## (001) Al4RhSr surface (space group Cmcm, orthorhombic)
DFT-r2SCAN results
work function: 3.67 eV

## Pd3LaSi (space group P4mm, tetragonal), pH: 7
a Pourbaix diagram (r2SCAN, with tabulated energies of ions and oxides) results
driving force to decompose in water at pH 7 and 1.23 V: 3.42 eV per atom
share of its atoms other than O and H that dissolve or leave as gas at pH 7 and 1.23 V: 40 %
volume of the solids with oxygen that it turns into at pH 7 and 1.23 V, over its own: 0.8

## Zr4ScBi2N4 (space group P-3m1, trigonal)
DFT-r2SCAN results
density: 8.13 g/cm³
energy above competing phases: 56 meV/atom
cohesive energy: 6.10 eV/atom
states at Fermi level: 0.35 per eV per atom

## ordered In0.5GaAl0.5O3 (space group Pna21, orthorhombic)
r2SCAN+rVV10 results
bulk modulus: 190 GPa

## MoSi2N4 (space group R3m)
G0W0 from r2SCAN results
electrons' onset of fast impact ionisation by G0W0: 6.4 eV
holes' onset of fast impact ionisation by G0W0: 6.2 eV
lifetime of electrons 15 eV above the conduction bottom by G0W0: 0.98 fs
calculated band gap by G0W0, as the ionisation rates use it: 2.54 eV
lab value: MoSi2N4 (P-6m2): band gap 1.94 eV (film, 2D layer grown by CVD)

## ordered BaZr0.125Ti0.875O3 (space group I4mm, tetragonal), neutral titanium vacancy
DFT-r2SCAN results
change of the net moment by a vacancy: 2 μB

## ordered Mg0.5Zn0.5As (space group P212121, orthorhombic)
r2SCAN+rVV10 results
formation energy: -0.37 eV/atom

## ordered Li4Mg1.5Zn1.5S5 (space group Pmm2, orthorhombic), phosphorus replacing sulfur
the study of a defect (r2SCAN, along one configuration coordinate) results
defect's Huang-Rhys factor: 13.7

## CsRuIr2As3 (space group C2/m), (010) surface
BEEF-vdW, on RPBE's structures results
remark: relaxed again to a volume 8% larger than its try's
adsorption energy of CO by BEEF-vdW: -0.27 eV

## ReUB4 (space group P-6, hexagonal)
DFT-r2SCAN results
remark: 62% if the elements aren't told apart
share of the equilibrium shape on its main form of face: 38 %

## Mo3Zn2O8 (space group R-3m, rhombohedral)
DFT-r2SCAN results
formation energy: -1.97 eV/atom

## potassium auride (space group P213, cubic)
DFT-r2SCAN results
density: 6.22 g/cm³
energy above competing phases: 99 meV/atom
cohesive energy: 2.37 eV/atom